Calculated properties

scandium(III) selenide (Sc₂Se₃) (Pnma), (100) in-plane biaxial strain of -1%
functional: DFT-PBE
energy difference ΔE with respect to the unstrained lattice: 1.798 meV atom⁻¹
average of the two in-plane principal stresses (tension taken as positive): -1.300 GPa

anatase (titania)
functional: SevenNet-0+D3(BJ) (machine-learned potential)
average volume per atom: 12 A^3/atom
lab value: volume = 11.35 Å³/atom (298 K, diffraction)